{"compound": "MoS2", "system": "sheet, two layers, turned 180°, S over S", "method": "PBE+D3(BJ)", "E_vac − E_VBM [eV]": 5.69}
{"compound": "Li4BaNaSi2", "space_group": "P2_1/m, no. 11", "system": "periodic 2/2 multilayer", "method": "PET-MAD-S 1.6 (machine-learned potential)", "remark": "doubtful: it relaxed to a cell whose proportions differ from the given one's by over 8%", "average volume per atom [A^3/atom]": 22.5}
{"compound": "Ti2AlSb", "space_group": "Pmmm, no. 47", "method": "SCAN", "near-Fermi-level density of states (DOS, window half-width ≈ 0.4 eV) [states/eV per atom]": 0.685}
{"compound": "TiNbRe2", "space_group": "C2/m", "method": "r²SCAN", "ΔHf [eV atom⁻¹]": -0.31}
{"compound": "ordered Sc0.5In0.5N", "space_group": "P3m1, no. 156", "system": "periodic 1/1 multilayer", "method": "r²SCAN", "remark": "doubtful", "directionally averaged hole effective mass (harmonic mean) [m0]": 0.602}
{"compound": "ordered Ga0.5Al0.5As0.25P0.5Sb0.25", "space_group": "Pm, no. 6", "method": "LDA", "calculated bandgap energy [eV]": 0.26}
{"compound": "cubic strontium stannate", "method": "PBEsol+U", "calculated bandgap energy [eV]": 0.64, "experiment": "SrSnO3 (perovskite, Pnma): optical gap 4.06 eV"}
{"compound": "AgCuIn2Se2S2", "space_group": "C2, no. 5", "system": "periodic 1/1 multilayer", "method": "AM05", "ΔHf [eV atom⁻¹]": -0.39}
{"compound": "Bi2S3", "system": "sheet, two layers, parallel, S over a deeper S", "method": "LDA", "E_vac − E_VBM [eV]": 6.35}
{"compound": "SnPbGeSi", "space_group": "Pmm2, no. 25", "system": "periodic 1/1 multilayer", "method": "SevenNet-0 (machine-learned potential)", "average volume per atom [A^3/atom]": 30.7}
{"compound": "SiSSe", "system": "free-standing 2D crystal, bilayer, 180° twist, Se on top of Se", "method": "LDA", "remark": "doubtful", "E_vac − E_CBM [eV]": 5.73}
{"compound": "rock-salt cesium chloride", "space_group": "Fm-3m, no. 225", "method": "PBE", "ΔHf [eV atom⁻¹]": -2.03, "experiment": "CsCl (Pm-3m): formation enthalpy -438 kJ/mol (298 K)"}
{"compound": "MnSnNP", "space_group": "P3m1, no. 156", "method": "PET-OMat-S (machine-learned potential)", "average volume per atom [A^3/atom]": 17.2}
{"compound": "cubic aluminum arsenide", "method": "PBE+D3(BJ)", "HV (empirical estimate) [GPa]": 6.069, "aggregate compressional wave velocity VP [km/s]": 5.848, "aggregate shear-wave velocity VS [km/s]": 3.293, "Debye temperature ΘD from the average sound velocity [K]": 384.5, "experiment": "Knoop hardness 5 GPa, longitudinal speed of sound 5.7 km/s (approximate, derived from GaAs/AlAs superlattice line frequencies with elastic model, along growth axis, Raman folded acoustic phonons), Debye temperature 417 K (sphalerite)"}
{"compound": "ordered NbMo0.5W0.5SSe3", "space_group": "Pm, no. 6", "system": "periodic 2/2 multilayer", "method": "r²SCAN+rVV10", "ΔHf [eV atom⁻¹]": -0.91}
{"compound": "CsSnBr2Cl", "space_group": "P4/mmm, no. 123", "method": "r²SCAN", "mass density [g/cm3]": 3.897, "average nearest-neighbour interatomic distance [Å]": 3.089, "cell parameter a [Å]": 5.857, "lattice constant c [Å]": 5.551, "mean separation ⟨d⟩ between chlorine and its 2 closest neighbors [Å]": 2.775}
{"compound": "LiAsSe2", "space_group": "Cm, no. 8", "method": "PBEsol", "ΔHf [eV atom⁻¹]": -0.56}
{"compound": "rock-salt mercury(II) oxide", "method": "LDA", "calculated bandgap energy [eV]": 0.00, "experiment": "HgO (Pnma): band gap 2.19 eV (photoconductivity)"}
{"compound": "EuSrAg2As2", "space_group": "P-3m1, no. 164", "method": "PBEsol", "calculated bandgap energy [eV]": 0.00}
{"compound": "ordered MnCoSb0.5As0.5", "space_group": "P-4m2, no. 115", "system": "periodic 1/1 multilayer", "method": "PBE", "mass density [g/cm3]": 7.658, "average nearest-neighbour interatomic distance [Å]": 2.441, "cell parameter a [Å]": 4.017, "lattice constant c [Å]": 5.702, "mean separation ⟨d⟩ between antimony and its 4 closest neighbors [Å]": 2.539, "mean separation ⟨d⟩ between arsenic and its 4 closest neighbors [Å]": 2.392}
{"compound": "cesium selenide", "space_group": "Fm-3m, no. 225", "method": "r²SCAN", "ΔHf [eV atom⁻¹]": -1.29}
{"compound": "rock-salt CaTe", "space_group": "Fm-3m", "method": "SCAN", "directionally averaged hole effective mass (harmonic mean) [m0]": 0.351}
{"compound": "indium monosulfide", "system": "free-standing 2D crystal, 180°-twisted bilayer, S-on-In stacking", "method": "HSE06", "calculated bandgap energy [eV]": 2.25}
{"compound": "ordered Cd0.5Mg0.5Se0.25Te0.75", "space_group": "Pmm2, no. 25", "method": "PET-OMat-S (machine-learned potential)", "ΔHf [eV atom⁻¹]": -0.73}
{"compound": "zinc-blende gallium arsenide", "method": "PET-OMAD-S (machine-learned potential)", "average volume per atom [A^3/atom]": 22.7, "experiment": "volume 22.59 Å³/atom (diffraction)"}
{"compound": "A15 Nb3Ga", "method": "PW91", "average volume per atom [A^3/atom]": 17.3, "experiment": "volume 17.21 Å³/atom (diffraction)"}
{"compound": "PdBrCl", "space_group": "P2/c", "system": "2 + 2 superlattice", "method": "LDA", "remark": "doubtful: the gap is so narrow that the bands may be inverted", "CBM effective mass [m0]": 0.63}
{"compound": "In2IBr", "space_group": "Amm2", "system": "3 + 3 superlattice", "method": "PBEsol", "CBM effective mass [m0]": 0.24}
{"compound": "ordered In0.5Al0.5N", "space_group": "Pmc2_1, no. 26", "method": "PBEsol", "directionally averaged hole effective mass (harmonic mean) [m0]": 0.488}
{"compound": "CaLa", "space_group": "P4/nmm, no. 129", "system": "periodic 2/2 multilayer", "method": "PBEsol", "near-Fermi-level density of states (DOS, window half-width ≈ 0.4 eV) [states/eV per atom]": 1.337, "Drude ħω_p (rms average over x, y and z) [eV]": 3.471, "ωp (basal plane) [eV]": 3.836, "Drude ħω_p (c-axis component) [eV]": 2.593, "⟨ρλ⟩ (orientational average) [10⁻¹⁶ Ω m²]": 15.07, "resistivity–mean free path product in the basal plane [10⁻¹⁶ Ω m²]": 12.55}
{"compound": "Ni2BC", "space_group": "Pbcm, no. 57", "system": "periodic 2/2 multilayer", "method": "PBEsol", "mass density [g/cm3]": 7.339, "average nearest-neighbour interatomic distance [Å]": 1.823, "cell parameter a [Å]": 6.727, "unit cell dimension b [Å]": 7.255, "lattice constant c [Å]": 2.600, "mean separation ⟨d⟩ between boron and its 2 closest neighbors [Å]": 1.765}
{"compound": "ordered In0.5Ga0.5AlO3", "space_group": "Pm, no. 6", "system": "periodic 2/2 multilayer", "method": "PBEsol", "mean separation ⟨d⟩ between gallium and its 4 closest neighbors [Å]": 1.915, "mean separation ⟨d⟩ between indium and its 4 closest neighbors [Å]": 2.049}